Computed values

Task: estimate the PBE result for B2 nickel monoaluminide [Pm-3m].
Answer: atomic volume 12.1 Å^3/atom
As measured, it has a volume of 11.96 Å³/atom (diffraction).

Q: What does LDA give for tetragonal titanium(II) hydride (pressurized to 9 GPa)?
A: The atomic volume is 6.5 Å^3/atom.
Experiment gives TiH2 (I4/mmm) at ambient pressure a volume of 7.25 Å³/atom (diffraction).

Task: estimate the EAM (force field) result for L10 titanium monoaluminide ((001) in-plane biaxial strain of -3%).
Answer: atomic volume 16.2 Å^3/atom

Task: estimate the r2SCAN result for ordered Mo0.5W0.5C [Pmm2] (1/1 superlattice).
Answer: atomic volume 10.4 Å^3/atom

Q: What does PBEsol give for ZrTi2C3 [P-3m1]?
A: The atomic volume is 10.8 Å^3/atom.

Q: What does PBE give for WMoN2 [P-6m2]?
A: The atomic volume is 10.3 Å^3/atom.

Q: What does GFN1-xTB (tight binding) give for InGaAlP3 [P3m1] (uniaxial strain ε = +1.6% along [0001])?
A: The atomic volume is 23.4 Å^3/atom.

Task: estimate the PET-OMat-S (machine-learned potential) result for RhPtRuAl3 [P4mm].
Answer: atomic volume 13.9 Å^3/atom

Task: estimate the Buckingham (force field) result for anatase TiO2 [I41/amd] (+4.5% biaxial strain in the (110) plane).
Answer: atomic volume 11.8 Å^3/atom
As measured, unstrained TiO2 (I41/amd) has a volume of 11.36 Å³/atom (diffraction).

Task: estimate the PET-OMAD-S (machine-learned potential) result for MgS2 [Pa-3].
Answer: atomic volume 18.6 Å^3/atom

Task: estimate the PET-MAD-S 1.6 (machine-learned potential) result for RbN3 [P4/mmm] (+3% biaxial strain in the (100) plane).
Answer: atomic volume 20.5 Å^3/atom

Task: estimate the PBE result for InB3N4 [P-43m] ((001) in-plane biaxial strain of -0.75%).
Answer: atomic volume 8.1 Å^3/atom

Task: estimate the LDA result for rocksalt scandium monoantimonide [Fm-3m] (pressurized to 3 GPa).
Answer: atomic volume 22.7 Å^3/atom
Measurements on ScSb (Fm-3m) at ambient pressure find a volume of 25.14 Å³/atom (diffraction).

Q: What does PET-MAD-S 1.6 (machine-learned potential) give for beta-elemental tin (pressurized to 1.5 GPa)?
A: The atomic volume is 26.8 Å^3/atom.
As measured, Sn (I41/amd) at ambient pressure has a volume of 27.05 Å³/atom (diffraction).

Q: What does PBE+D4 give for wurtzite indium mononitride (uniaxial strain ε = +0.5% along [0001])?
A: The atomic volume is 15.7 Å^3/atom.
When unstrained InN (P63mc) is measured, the volume is 15.39 Å³/atom (diffraction).

Q: What does r2SCAN give for copper vanadium selenide (Cu3VSe4) [I-43m]?
A: The atomic volume is 18.0 Å^3/atom.

Q: What does PET-MAD-S 1.6 (machine-learned potential) give for α-Ti [P63/mmc] (+1.6% biaxial strain in the (0001) plane)?
A: The atomic volume is 17.8 Å^3/atom.
When unstrained Ti (P63/mmc) is measured, the volume is 17.66 Å³/atom (diffraction).

Q: What does PET-MAD-S 1.6 (machine-learned potential) give for face-centered cubic palladium ((001) in-plane biaxial strain of +2.25%)?
A: The atomic volume is 15.0 Å^3/atom.
In experiments on unstrained Pd (Fm-3m), the volume is 14.71 Å³/atom (diffraction).

Task: estimate the PBEsol result for Ta3Sb [Pm-3n].
Answer: atomic volume 18.0 Å^3/atom
Measurements on it find a volume of 18.24 Å³/atom (diffraction).

Task: estimate the r2SCAN result for K4CdSb2 [R-3m].
Answer: atomic volume 45.0 Å^3/atom

Task: estimate the MEAM (force field) result for B2 PdCu ((001) in-plane biaxial strain of +1.2%).
Answer: atomic volume 12.7 Å^3/atom
Experiment gives unstrained PdCu (Pm-3m) a volume of 13.34 Å³/atom (diffraction).

Q: What does LDA give for half-Heusler TiNiGe [F-43m] (pressurized to 3 GPa)?
A: The atomic volume is 13.9 Å^3/atom.

Task: estimate the LDA result for LiAlSi [F-43m] (at 7.5 GPa).
Answer: atomic volume 15.1 Å^3/atom
Experiment gives LiAlSi (F-43m) at ambient pressure a volume of 17.38 Å³/atom (diffraction).

Q: What does PBE give for fcc metallic silver?
A: The atomic volume is 17.8 Å^3/atom.
Experiment gives it a volume of 17.05 Å³/atom (293 K, diffraction).

Task: estimate the PET-OMat-S (machine-learned potential) result for 2H-CuScO2 [P63/mmc].
Answer: atomic volume 13.1 Å^3/atom
Measurements on it find a volume of 12.79 Å³/atom (250 K, diffraction).

Task: estimate the PET-OMat-S (machine-learned potential) result for ordered Ga0.5Al0.5N [P4/mmm].
Answer: atomic volume 9.1 Å^3/atom

Q: What does PET-OMAD-S (machine-learned potential) give for hcp Mg [P63/mmc]?
A: The atomic volume is 22.4 Å^3/atom.
In the lab, Mg (P63/mmc) shows a volume of 23.79 Å³/atom (diffraction).

Task: estimate the PBEsol result for HfWMoC2 [R3m].
Answer: atomic volume 12.4 Å^3/atom

Task: estimate the LDA result for rock-salt PbTe [Fm-3m].
Answer: atomic volume 32.3 Å^3/atom
Experiment gives it a volume of 33.36 Å³/atom (120 K, diffraction).

Q: What does LDA give for Ga2AlP2Sb [I-4m2]?
A: The atomic volume is 22.4 Å^3/atom.

Task: estimate the PBE result for B1 hafnium(III) nitride.
Answer: atomic volume 11.8 Å^3/atom
In experiments on it, the volume is 11.53 Å³/atom (diffraction).

Task: estimate the MS2 result for cubic dicalcium germanide.
Answer: atomic volume 30.6 Å^3/atom
When Ca2Ge (P63mc) is measured, the volume is 31.39 Å³/atom (diffraction).